First-principles data

Gd4C2OSe (R-3m) | r²SCAN | volume 18 Å³/atom
LiAgO₂ (F222, #22) | r²SCAN | volume 11 Å³/atom
TaMn₂B₄ (Immm, #71) | GGA-PBE | volume 9 Å³/atom
VCrAs₂ (Pmn2₁, #31) | GGA-PBEsol | volume 14 Å³/atom
LiBaBi (Pnma, #62) | GGA-PBE | volume 33 Å³/atom
MoO₂(HPO₄)·H₂O (P2₁/m, #11) | r²SCAN+D4 | volume 12 Å³/atom; vs experimental value: volume 11.65 Å³/atom (diffraction)
KCr₃(SO₄)₂(OH)₆ (R3̄m, #166) | r²SCAN+U | volume 10 Å³/atom
BaCdH₄ (Cc, #9) | r²SCAN | volume 15 Å³/atom
La₂RuOsSi₂ (P4̄m2, #115) | r²SCAN | volume 22 Å³/atom
YMg₃Pt₃Sn₂ (Amm2, #38) | GGA-PBE | volume 20 Å³/atom
Li₂GeO₃ (Cmc2₁, #36) | HSE | volume 11 Å³/atom; vs experimental value: volume 10.66 Å³/atom (diffraction)
K₂NaPuF₈ (I4/mmm, #139) | r²SCAN | volume 15 Å³/atom
RbAl(SO4)2 (P-3) | r²SCAN | volume 14 Å³/atom
TlCu(SeO4)(OH) (P21/m) | r²SCAN+rVV10 | volume 13 Å³/atom; vs experimental value: volume 13.69 Å³/atom (diffraction)
SnO₂ (Cm, #8) | HSE | volume 13 Å³/atom; vs experimental value: SnO2 (P42/mnm): volume 11.91 Å³/atom (diffraction)
Gd₂MnCl (P6₃/mmc, #194) | GGA-PBE | volume 27 Å³/atom
Rb₃Co₄O₈ (C2, #5) | r²SCAN+U | volume 17 Å³/atom
Ba₂SrCoO₄ (C2/c, #15) | r²SCAN+U | volume 18 Å³/atom
Cs₂LiLaSb₂ (P4̄m2, #115) | r²SCAN | volume 42 Å³/atom
ErBi₂O₄Br (P4/mmm, #123) | GGA-PBE | volume 18 Å³/atom; vs experimental value: volume 17.02 Å³/atom (diffraction)
ScCrF₅ (Pmma, #51) | r²SCAN+U+rVV10 | volume 14 Å³/atom
NbW (Fd3̄m, #227) | r²SCAN | volume 17 Å³/atom
fergusonite YNbO4 (C2/c) | GGA-PBE | volume 13 Å³/atom; vs experimental value: volume 12.22 Å³/atom (diffraction)
rhombohedral NaNbO₃ (R3c, #161) | r²SCAN | volume 12 Å³/atom; vs experimental value: volume 11.93 Å³/atom (84 K, diffraction)